Computed values

Experiment gives ZrN (Fm-3m) a = 4.567 Å (NaCl type) and a density of 7.09 g/cm³ (cubic, 298 K). B1 zirconium nitride was studied in DFT-PBEsol, where its lattice constant a equals 4.552 Å, its density equals 7.409 g/cm³, its mean distance to the nearest neighbour equals 2.276 Å and its shortest distance between two atoms equals 2.276 Å.
O-site F (site 1 of 2) in trigonal Ti3O (P-31c, trigonal) (1 in 12) was studied in DFT (r2SCAN), where its lattice constant a equals 5.136 Å, its lattice constant c equals 9.497 Å, its mean distance from the doped site to its 6 nearest neighbours equals 2.195 Å and its change in volume per atom equals 0.428 %.
Within DFT-PBEsol, a (11-20)-oriented film of PdLi (about 10 Å thick) is found to have a lattice constant a of 4.143 Å, a lattice constant b of 4.748 Å, a mean distance to the nearest neighbour of 2.575 Å and a height between the outermost atoms of 8.852 Å.
A 2D form of BiSbSeTe2 was studied in DFT-PBE, where its lattice constant a equals 4.281 Å, its lattice constant b equals 7.436 Å and its height between the outermost atoms equals 7.227 Å.
orthorhombic FeCrTe2 (Imm2, orthorhombic) was studied in DFT-PBE, where its lattice constant a equals 4.178 Å, its lattice constant b equals 11.37 Å, its lattice constant c equals 7.112 Å, its density equals 7.138 g/cm³, its mean distance to the nearest neighbour equals 2.673 Å and its shortest distance between two atoms equals 2.467 Å.
cubic ordered Ta0.5Nb0.5Co2 (F-43m, cubic) was studied in DFT-PBEsol, where its lattice constant a equals 6.636 Å.
orthorhombic ordered WSi0.5Ge1.5 (Amm2, orthorhombic) was studied in DFT-PBE, where its lattice constant a equals 4.688 Å, its lattice constant b equals 4.689 Å, its lattice constant c equals 8.183 Å, its density equals 11.33 g/cm³, its mean distance to the nearest neighbour equals 2.673 Å and its shortest distance between two atoms equals 2.651 Å.
Ta3Pb (Pm-3n) was studied in DFT-PBEsol, where its lattice constant a equals 5.309 Å.
Within DFT-PBEsol, Ge-site Sb (site 4 of 4) in orthorhombic SnSi5Ge6 (Pmm2, orthorhombic) (1 in 12) is found to have a lattice constant a of 3.983 Å, a lattice constant b of 12.29 Å, a lattice constant c of 5.570 Å, a mean distance from the doped site to its 4 nearest neighbours of 2.692 Å and a change in volume per atom of 2.042 %.
orthorhombic ordered NiGe0.5Si0.5 (Pmc2_1, orthorhombic) was studied in DFT-PBE, where its lattice constant a equals 3.451 Å, its lattice constant b equals 5.730 Å, its lattice constant c equals 5.251 Å, its density equals 6.976 g/cm³, its mean distance to the nearest neighbour equals 2.317 Å and its shortest distance between two atoms equals 2.291 Å.
Mo-site Ta (next to 8 Mo, 5 Nb and 1 Ti) in monoclinic Mo5Nb2Ti (Cm, monoclinic) (under -2.4% of biaxial strain in the (001) plane (on the ordered crystal's own axes), 20% Ta) was studied in DFT-PBE, where its lattice constant a equals 9.361 Å, its lattice constant b equals 4.409 Å, its lattice constant c equals 6.572 Å, its mean distance from the doped site to its 14 nearest neighbours equals 2.949 Å and its change in volume per atom equals 1.604 %.
Within DFT-PBEsol, Mo-site Bi (site 1 of 2) in orthorhombic NbMo2VO8 (Pmmm, orthorhombic) (25% Bi) is found to have a lattice constant a of 3.052 Å, a lattice constant b of 6.735 Å, a lattice constant c of 6.691 Å and a mean distance from the doped site to its 6 nearest neighbours of 2.255 Å.
orthorhombic TiHfCuSb3 (Pmm2, orthorhombic) was studied in DFT-PBEsol, where its lattice constant a equals 3.761 Å, its lattice constant b equals 3.847 Å and its lattice constant c equals 8.333 Å.
Within DFT-PBEsol, Al-site Be in tetragonal ordered In0.5Ga0.25Al0.25As (I-4, tetragonal) (1 in 4) is found to have a lattice constant a of 5.834 Å, a lattice constant c of 11.68 Å, a mean distance from the doped site to its 4 nearest neighbours of 2.277 Å and a change in volume per atom of -1.823 %.
W substituting for Hf in HfZr3C3N (R3m) (1 in 4) was studied in DFT-PBEsol, where its lattice constant a equals 3.265 Å, its lattice constant c equals 31.95 Å, its mean distance from the doped site to its 6 nearest neighbours equals 2.234 Å and its change in volume per atom equals -1.020 %.
N-site S (site 1 of 3) in triclinic Zr3CN2 (P-1, triclinic) (1 in 8) was studied in DFT-PBEsol, where its lattice constant a equals 3.286 Å, its lattice constant b equals 5.707 Å, its lattice constant c equals 8.673 Å, its mean distance from the doped site to its 6 nearest neighbours equals 2.466 Å and its change in volume per atom equals 3.649 %.
Within DFT (LDA), Li2FeNiO4 (I-4m2) is found to have a lattice constant a of 3.923 Å and a lattice constant c of 8.024 Å.
Hg-site Cu (next to 3 Se and 1 Te) in rhombohedral ordered HgSe0.5Te0.5 (R3m, rhombohedral) (1 in 14) was studied in DFT (r2SCAN), where its lattice constant a equals 4.456 Å, its lattice constant c equals 22.05 Å, its mean distance from the doped site to its 4 nearest neighbours equals 2.482 Å and its change in volume per atom equals -3.093 %.
Au substituting for Ag (site 1 of 5) in Ag5CuSn2 (Pm) (1 in 20) was studied in DFT-PBEsol, where its lattice constant a equals 5.055 Å, its lattice constant b equals 4.673 Å, its lattice constant c equals 5.928 Å, its mean distance from the doped site to its 12 nearest neighbours equals 2.917 Å and its change in volume per atom equals 0.092 %.
As measured, TiNiSi (Pnma) has a = 6.139 Å (powder, Guinier X-ray diffraction, on the paper's own axes). orthorhombic TiNiSi (Pnma) was studied in DFT-PBE, where its lattice constant a equals 6.159 Å, its lattice constant b equals 3.663 Å, its lattice constant c equals 7.030 Å, its density equals 5.638 g/cm³, its mean distance to the nearest neighbour equals 2.401 Å and its shortest distance between two atoms equals 2.308 Å.
Within DFT-PBEsol, zinc-blende GeC (F-43m) is found to have a lattice constant a of 4.564 Å, a density of 5.915 g/cm³, a mean distance to the nearest neighbour of 1.976 Å and a mean distance from Ge to its 4 nearest neighbours of 1.976 Å.
Within DFT-PBEsol, Se-site S in orthorhombic silver selenide (P2_12_12_1, orthorhombic) (1 in 8) is found to have a lattice constant a of 4.482 Å, a lattice constant b of 6.898 Å, a lattice constant c of 7.309 Å, a mean distance from the doped site to its 6 nearest neighbours of 2.590 Å and a change in volume per atom of -1.181 %.
monoclinic ordered Ga0.5Al1.5O3 (Pm, monoclinic) was studied in DFT-PBEsol, where its lattice constant a equals 5.294 Å, its lattice constant b equals 3.056 Å, its lattice constant c equals 6.102 Å, its density equals 4.333 g/cm³, its mean distance to the nearest neighbour equals 1.879 Å and its β of the conventional cell equals 106.8 °.
Within DFT-PBE, a (001)-oriented film of platinum (about 10 Å thick) is found to have a lattice constant a of 2.805 Å, a mean distance to the nearest neighbour of 2.775 Å and a height between the outermost atoms of 7.804 Å.
As substituting for S (next to 3 Re) in SnReS4 (P-6m2) (1 in 16) was studied in PBE+D3(BJ), where its lattice constant a equals 3.411 Å, its lattice constant c equals 11.65 Å, its mean distance from the doped site to its 3 nearest neighbours equals 2.605 Å and its change in volume per atom equals -0.348 %.
Within DFT-PBEsol, N-site O (site 4 of 4) in alpha-silicon nitride (P31c, trigonal) (1 in 16) is found to have a lattice constant a of 7.801 Å, a lattice constant c of 5.636 Å, a mean distance from the doped site to its 3 nearest neighbours of 1.804 Å and a change in volume per atom of 0.711 %.
Within DFT (LDA), a (10-10) film of Fe2Ni (about 10 Å thick ({211} on the underlying cubic axes)) is found to have a lattice constant a of 2.373 Å, a lattice constant b of 3.900 Å, a mean distance to the nearest neighbour of 2.312 Å and a height between the outermost atoms of 8.795 Å.
Within DFT-PBEsol, Mn substituting for Ni (site 2 of 2) in CoNi3Si8 (Pmmm) (1 in 6) is found to have a lattice constant a of 3.774 Å, a lattice constant b of 5.381 Å, a lattice constant c of 7.556 Å, a mean distance from the doped site to its 8 nearest neighbours of 2.304 Å and a change in volume per atom of -0.048 %.
N substituting for C (site 8 of 8) in SiC4 (R3m) (1 in 32) was studied in DFT-PBE, where its lattice constant a equals 2.760 Å, its lattice constant c equals 34.31 Å, its mean distance from the doped site to its 4 nearest neighbours equals 1.815 Å and its change in volume per atom equals -0.833 %.
Si-site Al in tetragonal NiHfSi (I-4m2, tetragonal) (under -0.75% of biaxial strain in the (001) plane (on the ordered crystal's own axes), 1 in 8) was studied in DFT-PBE, where its lattice constant a equals 4.059 Å, its lattice constant c equals 5.862 Å, its mean distance from the doped site to its 4 nearest neighbours equals 2.532 Å and its change in volume per atom equals 0.796 %.
Within DFT (r2SCAN), Zn-site Ag in tetragonal GaZn2CuS4 (I-42m, tetragonal) (1 in 8) is found to have a lattice constant a of 5.358 Å, a lattice constant c of 10.75 Å, a mean distance from the doped site to its 4 nearest neighbours of 2.473 Å and a change in volume per atom of 1.153 %.
Within DFT-PBEsol, rhombohedral ordered CdS0.6Se0.4 (R3m, rhombohedral) is found to have a lattice constant a of 4.195 Å, a lattice constant c of 51.47 Å, a density of 5.184 g/cm³, a mean distance to the nearest neighbour of 2.547 Å and a shortest distance between two atoms of 2.522 Å.